r2SCAN meta-GGA run on PbLa7GaAl7O24 (space group P1), (01-2) surface (remark: may be polar) finished: γ_surf = 1.59 J/m²
r2SCAN meta-GGA run on Nb5Te4 (space group I4/m) finished: mean atomic volume = 22.2 Å3/atom [experiment: volume 21.63 Å³/atom (diffraction)]
r2SCAN meta-GGA run on Si2ON2 (space group Aea2) finished: bulk modulus B = 178 GPa
r2SCAN meta-GGA run on CrSi2N4 (space group R3m) finished: mass density = 3.88 g cm⁻³, E_compound − E_competing phases = 142 meV per atom, cohesive energy of the solid = 5.52 eV per atom
r2SCAN meta-GGA run on BaCu2SnS4 (space group Ama2) finished: mass density = 4.52 g cm⁻³, cohesive energy of the solid = 4.08 eV per atom [experiment: BaCu2SnS4 (trigonal, P31): density 4.616 g/cm³ (single crystal, calculated from X-ray cell)]
PBE0 run on Zr2W2C3 (space group C2/m) finished: formation energy from the elements = -0.58 eV per atom
r2SCAN+rVV10 run on VSb2I2(0001) slab (space group R-3m) finished: γ_surf = 0.12 J/m²
r2SCAN meta-GGA run on TiW2B4 (space group P42/mmc) finished: formation energy from the elements = -0.68 eV per atom
HSE06 hybrid DFT run on Rb4P3 (space group Cmcm) finished: calculated band gap = 0.79 eV
r2SCAN+U run on Co2Mn4O11 (space group P-1) finished: shear modulus of elasticity = 136 GPa, modulus of elasticity in tension = 338 GPa
r2SCAN meta-GGA run on W3ReGa (space group P4/nmm), (001) surface finished: γ_surf = 1.59 J/m²
r2SCAN+U run on Mg3Mo7O24 (space group R-3c) finished: calculated minimum direct energy gap = 2.35 eV
r2SCAN meta-GGA run on Ga15RhON15 (space group Cm) finished: maximum local moment m_max = 1.62 μB, μ_0M = 0.00 T, FM stabilisation energy against the most favourable competing order = -3 meV per magnetic atom
r2SCAN, against HSE06's band edges run on Nd3BeAlS7 (space group P63), phosphorus-on-sulfur substitution (PS) (remark: 4f levels left out) finished: donor depth below E_c = 2.47 eV, dopant acceptor ionisation energy from the valence-band edge = 1.22 eV, energy separation between the deepest defect level and the nearest band edge = 1.22 eV
r2SCAN+rVV10 run on KNbO2 (space group P63/mmc) finished: mass density = 5.45 g cm⁻³, E_compound − E_competing phases = -7 meV per atom, cohesive energy of the solid = 5.74 eV per atom
r2SCANh run on Hg3CdS4 (space group I-42m) finished: magnetization M = 0.00 μB per atom